Q: What does MS-B86bl give for NiV (Amm2) (remark: doubtful: it includes the strain energy of another functional's geometry)?
A: The energy relative to the CsCl type structure is -68.29 meV/atom.

Task: estimate the HSE06 hybrid DFT result for InRhTa4 (I422).
Answer: theoretical band gap 0.0 eV

Q: What does r2SCAN+rVV10 give for C2ClNO (P-1)?
A: The electron effective mass is 3.17 electron masses.

Q: What does DFT (PBEsol) give for GaCo3 (Pm-3m) (-2% biaxial strain in the (001) plane)?
A: The density of states within about 0.2 eV of the Fermi level is 1.572 states/eV per atom, the mean Fermi velocity is 1.544 10⁵ m/s, the spin polarisation near the Fermi level is -81.44 %, the largest spin moment on one atom is 1.392 μB, the magnetocrystalline anisotropy (positive for an easy axis) is -0.002 meV/atom and the magnetocrystalline anisotropy per volume (positive for an easy axis) is -0.026 MJ/m³.

In experiments on Al3V (I4/mmm), the formation enthalpy is -111 kJ/mol (at 298 K, by calorimetry).
Q: What does RPA@r2SCAN give for D022 Al3V?
A: The formation energy is -0.3 eV per atom.

Q: What does DFT (PBEsol) give for ZnCuCsSe2 (Cmme)?
A: The bulk modulus is 23 GPa.

Task: estimate the PBEsol+SOC result for CoCr (Pm-3m) (on the lattice of CrAl).
Answer: density of states within about 0.4 eV of the Fermi level 1.945 states/eV per atom, largest spin moment on one atom 2.572 μB and largest orbital moment on one atom, in size 0.089 μB

Task: estimate the HSE06 hybrid DFT result for Mn5Ge (R32) (remark: not the ground state; doubtful).
Answer: formation energy 0.1 eV per atom